Computed values

VTa8 [I4/mmm, no. 139] was studied in r²SCAN, where its density of states within about 0.2 eV of the Fermi level equals 1.302 states/eV per atom.
yttrium gallium garnet (Y3Ga5O12) was studied in r²SCAN, where its formation energy equals -2.83 eV/atom.
Within SevenNet-l3i5 (machine-learned potential), Mg2GaAl3O8 [R3m] (+1.2% biaxial strain in the (10-10) plane) is found to have a volume of 10.1 Å³/atom.
C4H3BrN2 [P21/c] (at 1 GPa) was studied in MS-B86bl, where its hole mass (harmonic mean over directions) equals 1.760 m_e.
silicon (Si) [Pm-3n, no. 223] was studied in GGA-PBEsol, where its volume equals 14.4 Å³/atom. Experiment gives Si (Fd-3m) a volume of 20.02 Å³/atom (298 K, diffraction).
Within GGA-PBEsol, HgZnSSe [R3m, no. 160] is found to have a lattice constant a of 4.033 Å, a lattice constant c of 20.28 Å, a density of 6.574 g/cm³, a mean distance to the nearest neighbour of 2.442 Å, a shortest distance from Hg to its first shell of neighbours of 2.506 Å and a longest distance from Hg to its first shell of neighbours of 2.613 Å.
C6H10N22O4 [P-1, no. 2] was studied in r2SCAN+D3(BJ), where its volume equals 9.9 Å³/atom. In the lab, C6H10N22O4 (P-1) shows a volume of 10.11 Å³/atom (173 K, diffraction).
Within r²SCAN, Al6PSb5 [Pmmm] (at 6 GPa) is found to have a lattice constant a of 3.134 Å, a lattice constant b of 6.997 Å, a lattice constant c of 10.58 Å, a density of 5.737 g/cm³, a mean distance to the nearest neighbour of 2.810 Å and a shortest distance from P to its first shell of neighbours of 2.569 Å.
C2H8N4O3 [P21/c] (at 1.5 GPa) was studied in r2SCAN+D3(BJ), where its calculated smallest direct gap equals 5.849 eV.
Ga3Al4As6Sb [Imm2, no. 44] was studied in r²SCAN, where its formation energy equals -0.49 eV/atom.
Within mBEEF, Sc3Pd2Ag [P4/mmm] is found to have a formation energy of -0.81 eV/atom.
cadmium metaborate (CdB2O4) [I4/m, no. 87] (on the lattice of MgB2O4) was studied in HSE06, where its mean distance to the nearest neighbour equals 1.583 Å and its mean distance from the Cd site to its 4 nearest neighbours equals 2.224 Å.